mBJ gives Mg3SeTe2 [P3m1] a mean electron mass of 0.28 m_e.

PBE predicts that a sheet of AlNbAs2Br2 (+0.8% biaxial strain in its plane) (remark: doubtful) has an electron affinity of 5.0 eV.

PBE predicts that Ti3Co3GeSi2 [P-62m] has a lattice constant a of 6.050 Å, a lattice constant c of 3.775 Å, a density of 6.233 g/cm³, a mean distance to the nearest neighbour of 2.421 Å, a shortest distance from Ge to its first shell of neighbours of 2.412 Å and a longest distance from Ge to its first shell of neighbours of 2.668 Å.

MACE-MPA-0 (machine-learned potential) gives ScAl2N3 [P63mc] a volume of 12 Å³/atom.

SevenNet-0+D3(BJ) (machine-learned potential) predicts that GeSi5N8 [R-3m] (+2.4% biaxial strain in the (0001) plane) has a volume of 9 Å³/atom.

rSCAN gives Pb2HfTiO6 [R3m] a hole mass (harmonic mean over directions) of 0.644 m_e and an energy relative to the Pmm2 structure of 2.19 meV/atom.

PBEsol gives Zr2NbWC4 [C2/m] (+2.4% uniaxial strain along [100], other dimensions held) a density of states within about 0.2 eV of the Fermi level of 0.315 states/eV per atom, an energy relative to the unstrained cell of 10.48 meV/atom and a uniaxial stress, positive in tension of 12.19 GPa.

HSEsol gives TiO2 [Pca21] (on the lattice of HfO2) a theoretical smallest direct gap of 3.584 eV. Experiment gives unstrained TiO2 (anatase, I41/amd) a smallest direct gap of 3.5 eV.

r2SCAN predicts that AuAg2CuIn [R3m] has a volume of 17 Å³/atom.

PBE predicts that hexagonal-diamond Ge [P63/mmc] (remark: without LO-TO splitting) has a top optical phonon of 278 cm-1. Experimentally, it has a highest zone-centre phonon of 299 cm⁻¹ (4-layer polytype, powder, Raman).

GFN1-xTB (tight binding) gives CoNi2Si6 [Immm] (-1% biaxial strain in the (001) plane) a volume of 14 Å³/atom.

r2SCAN gives GaAl2N3 [P3m1] (remark: doubtful) a hole mass (harmonic mean over directions) of 0.585 m_e.

r2SCAN predicts that Li2NbPO6 [R3] (remark: doubtful) has a hole mass (harmonic mean over directions) of 3.140 m_e.

PBE predicts that GaAl2F9 [P-3m1] has a volume of 13 Å³/atom.

PBE gives ferroelectric LiTaO3 (-0.75% uniaxial strain along [11-20]) a lowest optical phonon at the zone centre (negative if imaginary) of 135.1 cm⁻¹.

PBE gives Sc2PbZrO6 [Pmn21] (+3% uniaxial strain along [100]) a lattice constant a of 8.224 Å, a lattice constant b of 5.792 Å, a lattice constant c of 5.464 Å, a density of 6.180 g/cm³, a mean distance to the nearest neighbour of 2.130 Å and a shortest distance from O to its first shell of neighbours of 2.058 Å.

PBEsol gives WMoN3F3 [Cm] (-1.2% biaxial strain in the (100) plane) a longest distance from N to its first shell of neighbours of 1.850 Å and a strain normal to the (100) plane of 0.290 %.

GW (G0W0@PBE) predicts that cubic BaTiO3 [Pm-3m] (+2% biaxial strain in the (001) plane) has a theoretical smallest direct gap of 2.993 eV. Experimentally, unstrained BaTiO3 (Pm-3m) has a band gap of 3.41 eV (thermal gap from high-temperature equilibrium conductivity (above 600 C), conductivity minimum vs PO2).

rVV10 predicts that SrAl2HfO6 [R32] (remark: doubtful) has a hole mass (harmonic mean over directions) of 1.976 m_e.

r2SCAN gives a nanosheet of MoReSe4 a work function of 4.5 eV.

PBE gives CrNbCN [R3m] a volume of 10 Å³/atom.

PBE+D3(BJ) predicts that 1T-HfSe2 [P-3m1] has an elastic constant C33 of 46.48 GPa, an elastic constant C44 of 14.43 GPa and a Poisson's ratio (Hill average) of 0.204.

PBE gives Ta [Im-3m] (at 2 GPa) a volume of 18 Å³/atom. As measured, Ta (Im-3m) at ambient pressure has a volume of 18.01 Å³/atom (diffraction).

WC predicts that Na2YTe2F [Cmmm] has a bulk modulus of 38 GPa.

PBEsol predicts that MgZn2O3 [P3m1] has a density of 4.735 g/cm³, a mean distance to the nearest neighbour of 1.973 Å, a lattice constant a of 3.236 Å, a lattice constant c of 15.70 Å and a mean distance from the O site to its 4 nearest neighbours of 1.976 Å.

GFN1-xTB (tight binding) predicts that Ge2Si [C2/m] (+1% biaxial strain in the (001) plane) (remark: without LO-TO splitting) has a top optical phonon of 370 cm-1.

PBEsol predicts that ScGaAlN3 [I4mm] (-3% biaxial strain in the (001) plane) (remark: doubtful) has a mean electronic relative permittivity of 12.66 and a long-wavelength refractive index (mean over directions) of 3.559.

AM05 gives Mn3Fe3Sn2 [P-6m2] (+3% biaxial strain in the (0001) plane, other dimensions held) (remark: doubtful: the cell may not be fully relaxed) a net moment of 1.9 μB/atom.

LAK gives ZrTi3Si4 [Pmmm] a density of states within about 0.2 eV of the Fermi level of 0.495 states/eV per atom.

PBE gives DyY2O4Cl [P4/mmm] a largest spin moment on one atom of 4.824 μB.

PET-OMat-S (machine-learned potential) predicts that MnVAs2 [P-3m1] has an elastic constant C44 of 123.5 GPa, a Poisson's ratio (Hill average) of 0.268, a longitudinal speed of sound in a polycrystal of 5.165 km/s, a transverse speed of sound in a polycrystal of 2.908 km/s and an elastic Debye temperature of 383.4 K.

PET-OMat-S (machine-learned potential) predicts that Li6NSb [P-6m2] has an energy of formation of -0.3 eV/atom.